Within HSE06+D3(BJ), Hf2SeS3 (Pm) is found to have an E$_f$ of -1.79 eV per atom.
TiS$_2$ (P6$_3$mc) was studied in DFT-LDA (remark: doubtful: it includes the strain energy of another functional's geometry), where its E$_f$ equals -1.45 eV per atom. As measured, TiS2 (P-3m1) has a formation enthalpy of -407 kJ/mol, or -1.406 eV/atom (powder, thermochemical tables of Kubaschewski et al.).
Within HSE06 hybrid DFT, Ca$_4$Mg (I4/m) (remark: doubtful: it includes the strain energy of another functional's geometry) is found to have an E$_f$ of -0.01 eV per atom.
GeSi$_8$C (R3m) was studied in mBEEF (remark: doubtful: it includes the strain energy of another functional's geometry), where its E$_f$ equals 0.20 eV per atom.
Within r2SCAN meta-GGA, LiCuIn$_4$AsPS$_4$ (Pmn2$_1$) is found to have an E$_f$ of -0.70 eV per atom.
Within rev-vdW-DF2, Ca$_4$BiSb$_3$Se$_8$F$_4$ (I4mm) is found to have an E$_f$ of -1.76 eV per atom.
Within vdW-DF, Fe3Co3Ga2 (Pmmm) (remark: doubtful: it includes the strain energy of another functional's geometry) is found to have an E$_f$ of -0.04 eV per atom.
Mg$_6$NiO$_8$ (Fm$\bar{3}$m) was studied in SCAN, where its E$_f$ equals -2.72 eV per atom.
ScTi$_5$Co$_6$ (Immm) was studied in PET-OMat-S (machine-learned potential), where its E$_f$ equals -0.39 eV per atom.
Ba$_2$Pt$_3$ (Cmce) was studied in BEEF-vdW (remark: doubtful: it includes the strain energy of another functional's geometry), where its E$_f$ equals -0.84 eV per atom.
Within PET-MAD-S 1.6 (machine-learned potential), Na$_3$Tl$_2$Br$_5$ (C2/m) is found to have an E$_f$ of -1.55 eV per atom.
MnCo$_3$ (R$\bar{3}$m) was studied in r2SCAN meta-GGA (remark: doubtful: it includes the strain energy of another functional's geometry), where its E$_f$ equals 0.16 eV per atom.
Within HSE06 hybrid DFT, Au$_3$Cu (P6$_3$/mmc) (remark: doubtful: it includes the strain energy of another functional's geometry) is found to have an E$_f$ of -0.04 eV per atom. Experiment gives Au3Cu (phase not stated) a formation enthalpy of -16.1 kJ/mol (298 K).
Within r2SCAN meta-GGA, AlB$_5$N$_6$ (C2) is found to have an E$_f$ of -1.19 eV per atom.
Ge$_2$C (I$\bar{4}$m2) was studied in r2SCAN meta-GGA, where its E$_f$ equals 0.52 eV per atom.
Within vdW-DF-cx, MgYZn (P$\bar{6}$2m) (remark: doubtful: it includes the strain energy of another functional's geometry) is found to have an E$_f$ of -0.28 eV per atom.
Nb2WS6 (C2/m) was studied in r2SCAN+D3(BJ), where its E$_f$ equals -1.09 eV per atom.
Within SCAN+rVV10, HfS$_2$Br$_2$ (C2/m) is found to have an E$_f$ of -1.45 eV per atom.
Within HSE06 hybrid DFT, NbAu4 (I4/m) (remark: doubtful: it includes the strain energy of another functional's geometry) is found to have an E$_f$ of 0.01 eV per atom.
Mg2ZnS2Se (Cmc21) was studied in PET-MAD-S 1.6 (machine-learned potential), where its E$_f$ equals -1.39 eV per atom.
ordered MoS$_{1.5}$Te$_{0.5}$ (Pmc2$_1$) was studied in rVV10, where its E$_f$ equals -0.75 eV per atom.
Y2SiSe (I41/amd) was studied in DFT-LDA (remark: doubtful: it includes the strain energy of another functional's geometry), where its E$_f$ equals -1.39 eV per atom.
Within r2SCAN+SOC, CaLaZnIn (F-43m) (remark: doubtful: it includes the strain energy of another functional's geometry) is found to have an E$_f$ of -0.49 eV per atom.
AuAg$_8$ (I4/mmm) was studied in HSE06 hybrid DFT (remark: doubtful: it includes the strain energy of another functional's geometry), where its E$_f$ equals -0.02 eV per atom.